Within PBEsol+U+V (U and V by linear response), K2NiF4-type Sr$_{2}$CrO$_{4}$ (element: Cr) is found to have a PBEsol+U+V band gap of 1.25 eV. As measured, Sr2CrO4 (I4/mmm) has a band gap of 0.3 eV (film, in-plane optical conductivity).